formula; symmetry; case; experiment; theory; calculated E_gap [eV]
CdHg2Zn2Se5 (cadmium mercury zinc selenide); No. 119; (001)-plane biaxial strain: +2%; -; DFT-PBEsol; 0.0
hexagonal indium(III) nitride; -; -2.4% uniaxial strain parallel to [11-20]; unstrained InN (P63mc): band gap 0.7 eV (approximate); DFT-PBEsol; 0.0
tetragonal CHN; No. 107; at p = 3 GPa; -; GLLB-SC; 9.4
LiMgGaO3 (lithium magnesium gallium oxide); No. 44; using the LiMgInO3 cell parameters; -; hybrid DFT (HSE06); 4.1
In6Al2P5As3; Cm; -; -; hybrid DFT (HSE06); 1.4
Al6As4GaN3; No. 160; -; -; hybrid DFT (HSE06); 0.0
V2Sn; I4/mmm; -2% biaxial strain in the (100) plane; -; hybrid DFT (HSE06); 0.0
TaNbInC (tantalum niobium indium carbide); No. 187; -; -; HSE03; 0.0
Au4Bi3Ge4Sb; No. 156; -; -; hybrid DFT (HSE06); 0.0
Cd2Zn2S3Se; Pmm2; -; -; TASK; 2.7
Al3SbTe2; C2/m; -; -; HISS; 0.0
Ag3ScCl6 (silver scandium chloride); No. 148; -; -; hybrid DFT (HSE06); 4.3
AsCl4FFr2O; No. 107; ε = -2.4% along [001], all other strain components zero; -; DFT (r2SCAN); 2.3
CuInTe2; I-42d; -; band gap 0.98 eV; hybrid DFT (HSE06); 1.0
Mg2SnO4; Cmc21; at 5 GPa; -; hybrid DFT (HSE06); 4.6
Ag2InGaTe4 (silver indium gallium telluride); No. 82; at p = 4 GPa; AgGa0.5In0.5Te2 (alloy, I-42d): band gap 1.12 eV (film, 295 K, optical absorption edge); hybrid DFT (HSE06); 1.3
Ba2Mg3In intermetallic; No. 166; using the Ba2Mg3Al cell parameters; -; hybrid DFT (HSE06); 0.0
CsLi2Bi intermetallic; No. 59; -; -; DD-RSH-CAM; 1.2
MgCu2In2S5 (magnesium copper indium sulfide); No. 8; (010)-plane biaxial strain: +4.5%; -; hybrid DFT (HSE06); 1.0
MgZnSn2As4 (magnesium zinc tin arsenide); No. 82; (100)-plane biaxial strain: -1%; -; mTASK; 1.3
MgZnIn intermetallic; No. 189; -; -; DFT (LDA); 0.0
Ag3PdNi intermetallic; No. 10; at p = 16 GPa; -; DFT (r2SCAN); 0.0
half-Heusler HfIrAs; F-43m; -; -; hybrid DFT (HSE06); 0.2
silicon dioxide; No. 20; at p = 4 GPa; SiO2 (amorphous) at ambient pressure: band gap 8.9 eV (approximate); hybrid DFT (HSE06); 7.8